Calculated properties

crystal	space group	system	functional	remark	result	experiment
Hf4ZrCN4	R3m	+2% biaxial strain in the (0001) plane	DFT (LDA)	-	N(E) within ~0.2 eV of E_F 0.312 states/eV per atom	-
cubic perovskite CsCaCl3	Pm-3m	+3% biaxial strain in the (110) plane	DFT-PBEsol	without LO-TO splitting	highest phonon wavenumber at q = 0 (without LO–TO splitting) 261 cm-1	-
Cd1 O5 Sn2	Cmcm	-4.5% (001) biaxial strain	DFT-PBE	-	average volume per atom 14.0 Å³ per atom	-
ordered Sn0.5Si0.5HfO4	Cmm2	-	HSEsol	-	computed minimum direct energy gap 4.612 eV	-
Hf2 In1 Li1 O6	Pmm2	-	DFT-PBEsol	-	average electron effective mass 0.54 m_e	-
NiPS3 (nickel phosphorus trisulfide)	C2/m	+3.6% [010]/[001] shear strain	optB88-vdW	-	computed energy gap 0.44 eV	unstrained NiPS3 (C2/m): band gap = 1.6 eV
TaNb2CN2	C2/m	-	MACE-MPA-0 (machine-learned potential)	without LO-TO splitting	highest phonon wavenumber at q = 0 (without LO–TO splitting) 643 cm-1	-
Si4GeCSn2	Cm	-0.75% biaxial strain in the (001) plane	DFT-r2SCAN	-	average volume per atom 20.6 Å³ per atom	-
1T-hafnium disulfide	-	-	PBE+D3(BJ)	-	lowest zone-center optical phonon frequency (negative if imaginary) 152.5 cm-1; direction-averaged optical dielectric constant 9.031; zero-frequency electronic refractive index (directional average) 3.005	electronic permittivity = 5.3 (CdI2 type, in the basal plane, 298 K, infrared reflectance), refractive index = 2.49
Pt1 S4 Ti1	P2/m	lattice parameters set to CrPtS4 values	RPBE	doubtful	N(E) within ~0.2 eV of E_F 0.166 states/eV per atom	-
Ag2 Br1 Cl2 Li1	P3m1	-	DFT-PBEsol	-	hole conductivity effective mass (directional harmonic mean) 0.750 m_e	-
S2 Se2 Sn1 Zr1	P3m1	-	LDA (VWN)	-	average electron effective mass 0.39 m_e	-
LaYAl2O6	P4/mmm	at 2.5 GPa	DFT-PBE	-	volumetric change -1.231 %	-
Al1 As8 B7	Imm2	-	GFN1-xTB (tight binding)	doubtful: it relaxed to a cell whose proportions differ from the given one's by over 8%; without LO-TO splitting	highest phonon wavenumber at q = 0 (without LO–TO splitting) 1059 cm-1	-
Nb1 O6 Pb2 Sn1	P4/mmm	-	DFT (LDA)	doubtful: it includes the strain energy of another functional's geometry	E_f -2.00 eV/atom	-
NaBiS2 (sodium bismuth sulfide)	R-3m	-	PET-OMat-S+D3(BJ) (machine-learned potential)	-	average volume per atom 23.2 Å³ per atom	-
C1 N1 Nb1 Ta1	R3m	-	DFT (LDA)	-	average volume per atom 10.7 Å³ per atom	-
Cu1 Ni1 V1	Imm2	[001] axis strained by +3%, remaining dimensions unchanged	vdW-DF-cx	-	total density of states (TDOS) at E_F 0.702 states/eV per atom; Fermi velocity averaged over the Fermi surface 3.397 10⁵ m/s	-
Cr1 Mo3 N4	P-6m2	P3m1-ordered, unlike-pair fraction 6%	PET-OMat-S (machine-learned potential)	-	E_f -0.50 eV/atom	-
Cu4 Fe3 Pd3 Pt2	P2/m	-	DFT-PBEsol	not the ground state	N(E) within ~0.4 eV of E_F 0.857 states/eV per atom; degree of spin polarisation around E_F -59.77 %; largest atomic spin magnetic moment 3.091 μ_B	-
Al1 B1 Ga2 P4	Cm	-	DFT (LDA)	-	computed minimum direct energy gap 1.019 eV	-
LaHfNO2	Pmma	-	DFT-r2SCAN	-	average electron effective mass 0.56 m_e	-
Ca6 O8 Ti1	Fm-3m	-	DFT-PBEsol	-	E_f -3.13 eV/atom	-
Cd1 O2 S1 V1	P4/mmm	-	DFT-PBE	-	E_f -1.38 eV/atom	-
Al2 Ba3 Pb2	Immm	-	DFT-PBEsol	-	E_f -0.45 eV/atom	-
2H-gallium antimonide	-	-	DFT-r2SCAN	-	average volume per atom 28.8 Å³ per atom	-
diamond (carbon)	-	-	DFT (LDA)	without LO-TO splitting	highest phonon wavenumber at q = 0 (without LO–TO splitting) 1323 cm-1	highest zone-centre phonon = 1332 cm⁻¹ (diamond, single crystal, Raman)
Mg1 O3 Pb1	R3c	-	MACE-MPA-0 (machine-learned potential)	-	G_VRH 64.32 GPa; polycrystalline Young's modulus (Hill) 164.2 GPa; elastic modulus C11 223.5 GPa; elastic modulus C12 93.52 GPa; elastic modulus C13 73.91 GPa; elastic modulus C33 181.3 GPa	-
Si2N2O	Cmc21	+1% uniaxial strain along [100]	DFT-HSE06	-	computed energy gap 6.36 eV	-
rocksalt zirconium nitride	-	+2% (001) biaxial strain	DFT-PBEsol	-	N(E) within ~0.2 eV of E_F 0.337 states/eV per atom; Fermi velocity averaged over the Fermi surface 9.937 10⁵ m/s; strain energy per atom 17.98 meV per atom; mean biaxial stress (tension positive) 11.59 GPa	-
I6 K1 Pt1 Rb1	F-43m	[111] axis strained by +1.5%, remaining dimensions unchanged	HSE06@PBE	-	computed energy gap 0.99 eV	-
ordered Hf0.5Zr0.5O2	Cmmm	-	PET-MAD-S 1.6 (machine-learned potential)	-	average volume per atom 12.7 Å³ per atom	-